Compound	Space group	System	Functional	Remark	Result	measured
Zn-Zr-Ru-Rh compound ZnZrRuRh	F-43m	-	r2SCAN	-	EPC constant λ 0.369; electronic mean free path at T = 300 K 6.646 nm	-
Fe2Si (iron silicide)	P-3m1	-	HSE06	doubtful: the cell's symmetry or starting geometry may have kept it from a lower structure	total magnetic moment per atom 1.64 Bohr magnetons per atom	-
Ag2CdSnTe4 (silver cadmium tin telluride)	I-42m	-	LDA	-	incompressibility 54 GPa	-
Li2TlGaTe4 (lithium thallium gallium telluride)	I-4	+2% uniaxial strain along [001], other dimensions held	PBEsol	doubtful	ε∞ (isotropic average) 9.022; static refractive index n(0) averaged over directions 3.004	-
Ga2Al2N3Sb	Cmm2	-	r2SCAN+D4	-	theoretical energy band gap 0.00 eV	-
YTlTe2 (yttrium thallium telluride)	C2/m	-	PBEsol	-	volume per atom 33.0 Å³ per atom	-
Ca2ZnPAs	Cmc21	-	HSE06	-	theoretical energy band gap 1.58 eV	-
ZnHg3Se4 (zinc mercury selenide)	Cm	-	PET-OMat-S+D3(BJ) (machine-learned potential)	-	incompressibility 48 GPa	-
NbCoPtSi2 (niobium cobalt platinum silicide)	I-4m2	-	PET-OMat-S (machine-learned potential)	without LO-TO splitting	highest optical phonon frequency at Γ 546 1/cm	-
ZnTiN2 (zinc titanium nitride)	I-42d	-	PET-OMAD-S (machine-learned potential)	-	incompressibility 164 GPa	-
Ta-Pd-Zn compound TaPd6Zn	P4/mmm	-	r2SCAN	-	phonon-limited basal-plane resistivity at 300 K 12.60 micro-ohm cm; phonon resistivity ρph parallel to c at T = 300 K 30.74 micro-ohm cm; EPC constant λ 0.195; electronic mean free path at T = 300 K 18.68 nm	-
Ba2Cu2HfSeS4	C2/m	-	HISS	-	theoretical energy band gap 1.21 eV	-
GaMg2Ge	R3m	-	PBEsol	-	density of states within about 0.2 eV of the Fermi energy 0.385 states/eV per atom; mean magnitude of the group velocity on the Fermi surface 8.025 10⁵ m/s; VRH shear modulus G 9.81 GPa; polycrystalline Young's modulus (Hill) 27.50 GPa; elastic tensor component C11 69.15 GPa; elastic tensor component C12 40.56 GPa	-
bromellite (BeO)	-	-	LDA	-	theoretical energy band gap 7.58 eV	band gap 10.6 eV
Au-Cu-Ga compound AuCu5Ga2	I4/mmm	-	PBEsol	-	bulk resistivity at room temperature 6.9 micro-ohm cm	-
Mg-Y-Pd compound MgYPd2	P4/mmm	-	HSE06	-	volume per atom 18.9 Å³ per atom	-
Ga2AlP2N	Imm2	-	PBEsol	-	mass density 4.058 g/cm3; avg. NN distance rNN 2.095 angstrom; lattice constant a 3.586 angstrom; lattice parameter b 10.94 angstrom; unit-cell edge length c 5.057 angstrom; average nearest-neighbor distance at the 4-coordinate N site 1.993 angstrom	-
Au4Al2Sn3BiSb2	I-42m	-	r2SCAN	-	E_form -0.03 eV per atom	-
Al5N2Sb3	Imm2	-	r2SCAN+D4	doubtful: it includes the strain energy of another functional's geometry	E_form -0.42 eV per atom	-
SnGe4 (tin germanide)	Imma	-1.2% biaxial strain in the (100) plane	r2SCAN+rVV10	-	volume per atom 24.5 Å³ per atom	-
KBC	P63/mmc	-	HSE06	-	theoretical energy band gap 1.14 eV	-
Mg2PdAg	Fm-3m	-	PBEsol	-	elastic tensor component C44 58.17 GPa; Voigt-Reuss-Hill Poisson ratio ν_VRH 0.339; vL (polycrystal) 4.458 km s⁻¹; transverse acoustic velocity vT in polycrystalline form 2.203 km s⁻¹; Debye temperature derived from elastic moduli 288.7 K	-
Co-Cu-In compound CoCu2In	P4/mmm	-	HSE06	-	theoretical energy band gap 0.00 eV	-
Sr3In2O5Se	P4/mmm	-	r2SCAN	doubtful	hole effective mass mh* harmonically averaged over directions 1.113 m₀	-
Hf2ZrTiN4 (hafnium zirconium titanium nitride)	P3m1	-	PET-OMAD-S (machine-learned potential)	-	elastic tensor component C44 126.0 GPa; Voigt-Reuss-Hill Poisson ratio ν_VRH 0.255; vL (polycrystal) 6.496 km s⁻¹; transverse acoustic velocity vT in polycrystalline form 3.725 km s⁻¹; Debye temperature derived from elastic moduli 554.9 K	-
BiCuSeO	P4/nmm	at 12 GPa	PBEsol	-	frequency of the lowest Γ-point optical mode (negative values denote imaginary frequencies) 71.53 1/cm	-
YPd5Sb (yttrium palladium antimonide)	P4/mmm	-	PBEsol	without LO-TO splitting	highest optical phonon frequency at Γ 216 1/cm	-
scheelite-type YAsO4	I41/a	-	r2SCAN	-	volume per atom 11.7 Å³ per atom	YAsO4 (I41/amd): volume 12.40 Å³/atom (diffraction)
scheelite-type BaWO4	I41/a	+1.2% shear strain between [110] and [001]	PET-OMat-S (machine-learned potential)	-	frequency of the lowest Γ-point optical mode (negative values denote imaginary frequencies) 58.60 1/cm	-
La3YO8 (lanthanum yttrium oxide)	Cm	-	MACE-MPA-0 (machine-learned potential)	-	E_form -3.11 eV per atom	-
TaSb2N3	P4/mmm	-	MS1	-	volume per atom 14.3 Å³ per atom	-
Ba-Al-Au compound Ba2AlAu	Amm2	-	HSE06	-	density of states within about 0.2 eV of the Fermi energy 0.555 states/eV per atom; mean magnitude of the group velocity on the Fermi surface 3.557 10⁵ m/s	-